{"compound": "Sc4Zr9S24", "space_group": "#162", "method": "r²SCAN+rVV10", "average volume per atom [Å³/atom]": 23.0}
{"compound": "LiIn2Al2As3Se2", "space_group": "#119", "method": "r²SCAN+rVV10", "average volume per atom [Å³/atom]": 24.9}
{"compound": "Sn2SbTe", "space_group": "#160", "method": "r²SCAN+rVV10", "average volume per atom [Å³/atom]": 30.9}
{"compound": "Sm2OS2", "space_group": "#14", "method": "DFT-r2SCAN", "average volume per atom [Å³/atom]": 20.6}
{"compound": "Na2CaMn2V2SiO12", "space_group": "#142", "method": "DFT-r2SCAN", "average volume per atom [Å³/atom]": 11.3}
{"compound": "TlBi3In7SbS18", "space_group": "#6", "method": "HSE06+D3", "average volume per atom [Å³/atom]": 22.6}
{"compound": "Ti3Ru6AlSi2", "space_group": "#12", "method": "DFT-r2SCAN", "average volume per atom [Å³/atom]": 13.4}
{"compound": "RuSbI", "space_group": "#198", "method": "r²SCAN+rVV10", "average volume per atom [Å³/atom]": 22.7}
{"compound": "LaHf2N3", "space_group": "#164", "method": "DFT-r2SCAN", "average volume per atom [Å³/atom]": 13.4}
{"compound": "Mn2TiN3", "space_group": "#139", "method": "DFT-r2SCAN", "average volume per atom [Å³/atom]": 9.4}
{"compound": "Ag", "space_group": "Pmmm", "observed": "Ag (Fm-3m): volume 16.87 Å³/atom (diffraction)", "method": "r²SCAN+rVV10", "average volume per atom [Å³/atom]": 17.3}
{"compound": "Ta2Os5Ga2", "space_group": "Cmcm", "method": "DFT-r2SCAN", "average volume per atom [Å³/atom]": 14.9}
{"compound": "NaMoO3F", "space_group": "#11", "method": "DFT-r2SCAN", "average volume per atom [Å³/atom]": 13.4}
{"compound": "Sc3InN4", "space_group": "#221", "method": "DFT-r2SCAN", "average volume per atom [Å³/atom]": 11.7}
{"compound": "BeGa2O4", "space_group": "#148", "method": "DFT-HSE06", "average volume per atom [Å³/atom]": 11.1}
{"compound": "Ba3SiTe5", "space_group": "#33", "method": "DFT-r2SCAN", "average volume per atom [Å³/atom]": 39.7}
{"compound": "Nb4N5", "space_group": "#187", "observed": "Nb4N5 (I4/m): volume 11.28 Å³/atom (diffraction)", "method": "DFT-r2SCAN", "average volume per atom [Å³/atom]": 10.7}
{"compound": "BaCaMgP2", "space_group": "#36", "method": "LAK", "average volume per atom [Å³/atom]": 26.8}
{"compound": "Cd3Zn4Al4Se12", "space_group": "#1", "method": "r²SCANh", "average volume per atom [Å³/atom]": 25.3}
{"compound": "Li2Rh3Sn", "space_group": "#164", "method": "r²SCAN+rVV10", "average volume per atom [Å³/atom]": 13.8}
{"compound": "CoPdO2", "space_group": "#12", "method": "r²SCAN+U", "average volume per atom [Å³/atom]": 10.9}
{"compound": "B1 PbS", "observed": "volume 26.15 Å³/atom (diffraction)", "method": "r²SCAN+rVV10", "average volume per atom [Å³/atom]": 26.3}
{"compound": "Mn2Ir3Ga", "space_group": "#123", "method": "DFT-r2SCAN", "average volume per atom [Å³/atom]": 13.9}
{"compound": "ZnInF3", "space_group": "#221", "method": "DFT-r2SCAN", "average volume per atom [Å³/atom]": 13.9}
{"compound": "LaInAsN", "space_group": "P63mc", "method": "DFT-HSE06", "average volume per atom [Å³/atom]": 22.6}
{"compound": "Cd3(SH)S2Cl", "space_group": "#31", "method": "r²SCAN+rVV10", "average volume per atom [Å³/atom]": 23.6}
{"compound": "HgMo3Te3", "space_group": "#176", "method": "DFT-r2SCAN", "average volume per atom [Å³/atom]": 28.2}
{"compound": "Ta4Pt5Sn4Ge", "space_group": "#82", "method": "DFT-r2SCAN", "average volume per atom [Å³/atom]": 21.1}
{"compound": "La2SbN", "space_group": "#15", "method": "r²SCAN+rVV10", "average volume per atom [Å³/atom]": 28.8}
{"compound": "K2LiGdH6", "space_group": "#225", "method": "DFT-r2SCAN", "average volume per atom [Å³/atom]": 15.9}
{"compound": "LiSrNd3TiO8", "space_group": "#8", "method": "DFT-r2SCAN", "average volume per atom [Å³/atom]": 13.0}
{"compound": "KLiO", "space_group": "#62", "method": "DFT-HSE06", "average volume per atom [Å³/atom]": 15.1}